According to GW (G₀W₀@PBE), ordered Si0.5Ge0.375Sn0.125 in Pmm2 has a calculated lowest direct bandgap of 0.868 eV.

According to HSE06 hybrid DFT, PbHgZn2Te4 in P3m1 has a calculated lowest direct bandgap of 1.653 eV and a median optical transition energy of 4.489 eV.

According to MS0, Li2GeBr4 in I4/mmm has a calculated lowest direct bandgap of 1.367 eV.

According to PBEsol+D3, Al1 O8 Rb1 Se2 in P-3m1 has a calculated lowest direct bandgap of 2.744 eV.

According to DD-RSH-CAM, Ba2BiBr in R-3m (-2% biaxial strain in the (0001) plane) has a calculated lowest direct bandgap of 1.617 eV.

According to HSE06 hybrid DFT, Ba3 Ge4 in Cmmm has a calculated lowest direct bandgap of 0.337 eV.

At the rev-vdW-DF2 level, AlInCl6 in C2/c shows a calculated lowest direct bandgap of 3.690 eV.

According to revM06, Ca1 Cu2 Se2 in P-3m1 has a calculated lowest direct bandgap of 3.676 eV.

According to evGW@r²SCAN, Ag2 Ge1 S2 Se2 Sr1 in P1 (biaxial ε_∥ = -3%, (010) plane) has a calculated lowest direct bandgap of 1.368 eV.

According to optPBE-vdW, Pb7SSe5Te in R3m has a calculated lowest direct bandgap of 0.491 eV.

At the M06-SX level, Rb2CsNbO4 in I-42m (+1.5% shear strain between [001] and [100]) shows a calculated lowest direct bandgap of 5.028 eV.

At the DFT (PBEsol) level, In4Ga3P3As4 in R3m (at 6 GPa) shows a calculated lowest direct bandgap of 0.240 eV.

At the HSE06 hybrid DFT level, Cs2ThI6 in Fm-3m shows a calculated lowest direct bandgap of 4.035 eV.

According to HSE06+D3(BJ), C3H7NO2Se in P212121 (at the lattice parameters of C3H7NO2S) has a calculated lowest direct bandgap of 5.567 eV.

According to HSE06 hybrid DFT, Mg1 S5 Sr4 in I4/mmm has a calculated lowest direct bandgap of 3.266 eV.

At the rSCAN level, BaAu2F12 in P-4m2 shows a calculated lowest direct bandgap of 2.443 eV.

According to AM05, Al5 Cu1 Se8 in F-43m (at the lattice parameters of CuCr5Se8) has a calculated lowest direct bandgap of 0.984 eV.

At the DFT (PBEsol) level, Cu3VO4 in I-42m (remark: doubtful: the gap is so narrow that the bands may be crossed or inverted) shows a calculated lowest direct bandgap of 0.253 eV. In the lab, Cu3VO4 (I-42m) shows an optical gap of 1.17 eV (roughly, at an unstated temperature, by diffuse reflectance, on a powder).

At the mBJ level, In2 O4 Sr1 in Ama2 shows a calculated lowest direct bandgap of 3.272 eV. Measurements on In2 O4 Sr1 (tunnel structure, Pnma) find a band gap of 3.6 eV.

At the HSE06 hybrid DFT level, In2 Mg1 Se2 Te2 in C2 (biaxial ε_∥ = -2.4%, (001) plane) shows a calculated lowest direct bandgap of 1.800 eV, an orientationally averaged effective hole mass (harmonic average) of 0.292 m₀, a strain-induced change in total energy of 7.434 meV atom⁻¹ and an average in-plane normal stress (+ tensile, − compressive) of -1.554 GPa.

At the HLE17 level, Bi1 Na1 O6 Sc2 in R3 shows a calculated lowest direct bandgap of 2.031 eV.

According to HSE06 hybrid DFT, Ba1 Ca2 O1 Sb2 Sr1 in I4mm has a calculated lowest direct bandgap of 1.263 eV and an orientationally averaged effective hole mass (harmonic average) of 0.262 m₀.

At the r²SCAN+D3(BJ) level, C9H4IN3S2 in P21/c shows a calculated lowest direct bandgap of 1.811 eV.

At the SCAN+rVV10 level, Cu2CdGeS3Te in Cm shows a calculated lowest direct bandgap of 0.425 eV.